Calculated properties

Sc2Ag3 (space group I4/mmm) by SevenNet-0 (machine-learned potential) -> mean atomic volume 19.8 Å³ per atom
Hf2N2Se (space group P63/mmc) by vdW-DF (remark: doubtful: it includes the strain energy of another functional's geometry) -> formation energy from the elements -1.84 eV per atom
Ti3Ir2Si3 (space group P-62m), on the lattice of Ti3Ir2Ge3 by v2-sregTM -> DOS near EF (about ±0.2 eV) 0.720 states/eV per atom
GeSi5 (space group I-4m2), -2% [110] uniaxial strain by GFN1-xTB (tight binding) -> mean atomic volume 22.2 Å³ per atom
cubic SrCl2, -2.4% [110] uniaxial strain by evGW0@r2SCAN -> theoretical band gap Eg 8.21 eV; vs experiment: unstrained SrCl2 (Fm-3m): band gap 7.5 eV (Cl K and L2)
A15 Mo3Pt (space group Pm-3n) by r²SCAN -> density ρ 12.95 g/cm^3, mean distance to the closest neighbouring atom 2.566 Å, a 4.985 Å, mean Pt-site bond distance (CN = 12) 2.787 Å; vs experiment: a = 4.989 Å (A15)
TaAu5 (space group C2/m), external pressure of 12 GPa by GGA-PBEsol -> DOS near EF (about ±0.2 eV) 0.433 states/eV per atom
BaMgIn3 (space group I-4m2) by HSE (remark: without LO-TO splitting) -> highest optical phonon frequency at Γ 191 1/cm
Hf3RuCd2 (space group P4/mmm) by PET-OMat-S (machine-learned potential) (remark: without LO-TO splitting) -> highest optical phonon frequency at Γ 164 1/cm
In2Se5 (space group I4/m) by r²SCAN -> theoretical band gap Eg 1.65 eV
Fe5Al4Si (space group P4/mmm) by HSE (remark: doubtful: the cell isn't fully relaxed) -> net magnetization 1.14 μB/atom
GaAlN2 (space group P4/nmm), +4.5% shear strain between [110] and [001] by r²SCAN -> E(ε) − E(0) 15.30 meV atom⁻¹, shear stress 12.30 GPa
HfTiMnNi (space group P4mm) by vdW-DF-cx -> formation energy from the elements -0.38 eV per atom
ZnSe (space group R3m) by r²SCAN -> lowest optical phonon frequency at Γ (imaginary shown as negative) 38.01 1/cm, mean electronic dielectric constant ε∞ 6.319, orientationally averaged refractive index in the long-wavelength limit 2.514; vs experiment: ZnSe (F-43m): electronic permittivity 5.7, refractive index 2.44 (in the infrared)
Mg2Hg2ZnSe5 (space group R3m) by GGA-PBEsol -> c33 81.21 GPa, c44 13.42 GPa, VRH Poisson's ratio 0.361, isotropic aggregate VP 3.550 km/s, polycrystalline shear wave velocity 1.657 km/s, elastic Debye temperature θD 186.5 K
BFCl2 (space group Cmcm), external pressure of 6 GPa by HSE06+D3 -> lowest optical phonon frequency at Γ (imaginary shown as negative) 68.79 1/cm
TiAs (space group P-6m2) by WC -> DOS near EF (about ±0.2 eV) 0.661 states/eV per atom, mean carrier speed at the Fermi energy 2.642 10⁵ m/s, spin polarization near EF -6.36 %, maximum local spin moment 0.502 μ_B
PtGe2 (space group Fm-3m) by WC (remark: without LO-TO splitting) -> highest optical phonon frequency at Γ 170 1/cm
LaAlSeS (space group Pm), +0.8% isotropic strain within the (001) plane by PET-OMAD-S (machine-learned potential) -> lowest optical phonon frequency at Γ (imaginary shown as negative) 90.50 1/cm
BaCuInSn2 (space group Imm2) by GGA-PBEsol -> ρ(300 K) 23.2 μΩ-cm
LaIrAu (space group P-6m2) by GGA-PBEsol -> mean atomic volume 22.6 Å³ per atom
double perovskite Cs2NaInF6 by revPBE0 -> theoretical band gap Eg 8.49 eV
ordered Rb0.5Cs0.5O3 (space group Cmmm) by GGA-PBEsol -> DOS near EF (about ±0.2 eV) 1.474 states/eV per atom
K2TiTaO6 (space group Fm-3m) by MS2 -> mean atomic volume 12.5 Å³ per atom
CdI2-type HfSe2 by r2SCAN+rVV10 -> mean atomic volume 25.2 Å³ per atom
ordered Mg0.75Cd0.25Te (space group P-43m), external pressure of 1 GPa by PET-OMat-S (machine-learned potential) -> mean atomic volume 34.0 Å³ per atom
CsCaAs (space group P4/nmm) by SevenNet-l3i5 (machine-learned potential) (remark: without LO-TO splitting) -> highest optical phonon frequency at Γ 178 1/cm
Ga2Al2N3Sb (space group P3m1), external pressure of 5 GPa by r2SCAN-L -> mean atomic volume 14.1 Å³ per atom
In3B2AsSb4 (space group R3m) by r²SCAN -> lowest optical phonon frequency at Γ (imaginary shown as negative) 25.67 1/cm
Al2Ga2AsSb3 (space group Pmm2) by PET-MAD-S 1.6 (machine-learned potential) -> formation energy from the elements -0.30 eV per atom
ZnTaF6 (space group P312) by r2SCAN+rVV10 (remark: doubtful: a missing or small moment may come from starting with too little spin, or none) -> theoretical band gap Eg 0.00 eV
Ga3PAsSb (space group Cm) by GGA-PBEsol -> isotropic aggregate VP 4.859 km/s, polycrystalline shear wave velocity 2.826 km/s, elastic Debye temperature θD 325.6 K